With PBE, we obtain for the trigonal MgZnO<sub>2</sub>(11-20) surface in P3m1 (t<sub>film</sub> = 6.6 Å) an electron affinity of 3.58 eV. With PBE+D3(BJ), we obtain for a 2D form of hexagonal InGaS<sub>2</sub> in P6<sub>3</sub>mc (2 layers thick) (remark: doubtful) an electron affinity of 4.85 eV. Calculations on the zincblende SnGe(110) surface (d<sub>slab</sub> = 8.8 Å, hydrogen termination) with PBE yield an electron affinity of 3.97 eV. With HSE06@PBE, we obtain for a neutral Zr-on-Hf antisite in a sheet of Hf2ZrS4Te2 (36-atom cell) an electron affinity of 4.65 eV. With HSE06@PBE, we obtain for a 2D form of rhombohedral BiInSe<sub>2</sub>Te in R3m (number of layers: 1) (remark: doubtful) an electron affinity of 4.62 eV. Calculations on the chalcopyrite AgGaSe<sub>2</sub>(110) surface (t<sub>film</sub> = 6.3 Å) with vdW-DF-C09 yield an electron affinity of 4.28 eV. Calculations on the theta-Al<sub>2</sub>O<sub>3</sub>(110) surface (t<sub>film</sub> = 11.4 Å) with PBE yield an electron affinity of 3.19 eV. Experiment gives Al2O3 (amorphous) an electron affinity of 3 eV. With PBE+D4, we obtain for the hexagonal CsMgCl<sub>3</sub>(11-20) surface in P6<sub>3</sub>/mmc (t<sub>film</sub> = 14.9 Å) an electron affinity of 2.08 eV. With HSE06@PBE, we obtain for the neutral O vacancy in a sheet of LiOH (simulation box of 24 atoms) (remark: doubtful) an electron affinity of 1.39 eV. Calculations on the chalcopyrite CuInSe<sub>2</sub>(110) surface (t<sub>film</sub> = 4.1 Å) with WC yield an electron affinity of 3.78 eV. Experimentally, CuInSe2 (I-42d) has an electron affinity of 4.58 eV. Calculations on the monoclinic YNbO<sub>4</sub>(001) surface in P2/c (t<sub>film</sub> = 5.3 Å) with PBE0@PBE yield an electron affinity of 2.02 eV. With PBEsol, we obtain for the trigonal MgCdSSe(11-20) surface in P3m1 (t<sub>film</sub> = 10.4 Å) an electron affinity of 3.97 eV. With SCAN, we obtain for a 2D form of WS<sub>2</sub> an electron affinity of 4.00 eV. Calculations on a sheet of ZrTiN2Cl2 in P2/m (2 layers) with HSEsol yield an electron affinity of 5.29 eV. Calculations on the monoclinic ZnSeO<sub>4</sub>(001) surface in P2/c (t<sub>film</sub> = 4.8 Å) with HSE06@PBE (remark: doubtful: the cells may differ in a second way, such as a distortion that only some of them made, so their differences needn't come from the stated change) yield an electron affinity of 4.77 eV. Calculations on the trigonal In<sub>2</sub>AlSb<sub>2</sub>As(11-20) surface in P3m1 (t<sub>film</sub> = 6.6 Å) with PBE yield an electron affinity of 4.53 eV. With PBEsol, we obtain for a (0001)-cut slab of AlN (~15 Å thick, outermost Al replaced by Ga) an electron affinity of 2.67 eV. Calculations on the (100) surface of HfTiO4 in P21 (9.9 Å film) with PBE yield an electron affinity of 4.88 eV. With PBEsol, we obtain for the (001) surface of γ-SnF2 in P41212 (8.2 Å film) an electron affinity of 2.17 eV. Calculations on the trigonal InGaSb<sub>2</sub>(11-20) surface in P3m1 (t<sub>film</sub> = 9.1 Å) with HSE06 yield an electron affinity of 3.65 eV. Calculations on the orthorhombic AlB<sub>2</sub>N<sub>3</sub>(100) surface in Imm2 (t<sub>film</sub> = 8.2 Å) with PBE yield an electron affinity of 3.22 eV. With rev-vdW-DF2, we obtain for a 2D form of monoclinic SnGeS<sub>2</sub> in P2<sub>1</sub>/m (number of layers: 1) an electron affinity of 4.00 eV. With PBE0@PBE, we obtain for the scheelite-type SrMoO<sub>4</sub>(001) surface in I4<sub>1</sub>/a (t<sub>film</sub> = 6.1 Å) an electron affinity of 2.31 eV. With PBEsol+D3, we obtain for the orthorhombic InGaAlAs<sub>3</sub>(100) surface in Imm2 (t<sub>film</sub> = 8.2 Å) an electron affinity of 4.11 eV. With PBEsol, we obtain for the (11-20) surface of GeS in R3m (7.5 Å film) an electron affinity of 4.03 eV. Measurements on GeS (Pnma) find an electron affinity of 4.11 eV (photoemission ionisation energy minus band gap). Calculations on the B4 MgO(10-10) surface (t<sub>film</sub> = 11.4 Å) with PBE yield an electron affinity of 2.53 eV. When MgO (Fm-3m) is measured, the electron affinity is 1 eV. With PBE, we obtain for the monoclinic ZnSnO<sub>3</sub>(100) surface in C2/m (t<sub>film</sub> = 6.3 Å) an electron affinity of 5.61 eV. Calculations on the (11-20) surface of In2AsSb in P3m1 (4.4 Å film) with PBEsol yield an electron affinity of 3.66 eV. Calculations on a 2D form of γ-InSe in R3m (2 layers thick) with HSE06 yield an electron affinity of 4.28 eV. In experiments on InSe (layered, R3m), the electron affinity is 4.45 eV (few layers). With PBEsol, we obtain for the (010) surface of GaAl3N4 in Cm (6.3 Å film) an electron affinity of 3.37 eV. With PBE+D3(BJ), we obtain for the cubic CdO(110) surface in F-43m (t<sub>film</sub> = 7.3 Å) an electron affinity of 5.02 eV. Calculations on the CuPt-type Ga<sub>2</sub>AsSb(11-20) surface (t<sub>film</sub> = 10.6 Å) with PBE yield an electron affinity of 4.21 eV.